Calculated properties

According to r2SCAN+rVV10, tetragonal ZnCaBa [P4/nmm] has a cell volume per atom of 35.4 Å^3/atom. At the r2SCAN+rVV10 level, tetragonal Be5Te3Se2 [I-4m2] shows a cell volume per atom of 20.3 Å^3/atom. According to r2SCAN meta-GGA, Ga3Se4 [Fd-3m] has a cell volume per atom of 22.6 Å^3/atom. At the r2SCAN meta-GGA level, cubic ZnMn3C [Pm-3m] shows a cell volume per atom of 12.5 Å^3/atom. According to r2SCAN+rVV10, cubic Cs3Bi (cesium bismuthide) [Fm-3m] has a cell volume per atom of 49.0 Å^3/atom. According to r2SCAN meta-GGA, rhombohedral Mn20W3C6 [R-3m] has a cell volume per atom of 10.8 Å^3/atom. At the r2SCAN meta-GGA level, tetragonal Ga3ZnPr [I-4m2] shows a cell volume per atom of 19.4 Å^3/atom. According to HSE06 hybrid DFT, orthorhombic HfCuRbTe3 [Cmcm] has a cell volume per atom of 31.2 Å^3/atom. At the r2SCAN meta-GGA level, Ni15PtGe4 [P4/mmm] shows a cell volume per atom of 11.2 Å^3/atom. According to r2SCAN meta-GGA, rhombohedral MoMg3O6 [R-3] has a cell volume per atom of 10.8 Å^3/atom. According to r2SCAN meta-GGA, tetragonal Ga5CoSc [P4/mmm] has a cell volume per atom of 15.8 Å^3/atom. At the r2SCAN meta-GGA level, rock-salt VC [Fm-3m] shows a cell volume per atom of 8.9 Å^3/atom. In experiments on VC (Fm-3m), the volume is 9.14 Å³/atom (diffraction).